Calculated properties

crystal & space group & method & mean atomic volume [Å^3/atom] & experimental value \\
\hline
Ba2PCl & R-3m & r²SCAN & 35.5 & volume 35.15 Å³/atom (diffraction) \\
rock-salt MgS & Fm-3m & PBE+D3(BJ) & 17.1 & volume 17.61 Å³/atom (diffraction) \\
TiNbGe4 & F222 & PBEsol & 15.7 & - \\
PdPt & I41/amd & PET-OMAD-S (machine-learned potential) & 14.7 & - \\
ScAu2In & Fm-3m & PBEsol & 18.7 & volume 18.73 Å³/atom (diffraction) \\
ordered Ta0.5Nb0.5P & C2 & LDA & 15.3 & - \\
Zr2SiGeO8 & I-4 & rigid-ion Morse (force field) & 10.2 & - \\
β-NaS & P63/mmc & PET-MAD-S 1.6 (machine-learned potential) & 21.9 & NaS (R-3m): volume 26.23 Å³/atom (diffraction) \\
ordered W0.5Mo0.5 & Ama2 & r²SCAN & 16.1 & - \\
Ga2AlSb3 & P3m1 & r²SCAN & 29.1 & - \\
ordered Hf0.5Zr0.5S2 & P2/m & PBE+D3(BJ) & 21.6 & - \\
NiCoSi4 & P4/mmm & LDA & 12.5 & - \\
AgP2 & P21/c & PET-OMAD-S (machine-learned potential) & 18.3 & volume 18.76 Å³/atom (diffraction) \\
NaLi5CdBr8 & Immm & SevenNet-l3i5+D3(BJ) (machine-learned potential) & 22.5 & - \\
rock-salt ScC & Fm-3m & PBEsol & 12.5 & - \\
tetragonal SrTiO3 & I4/mcm & r²SCAN & 12.0 & volume 11.84 Å³/atom (diffraction) \\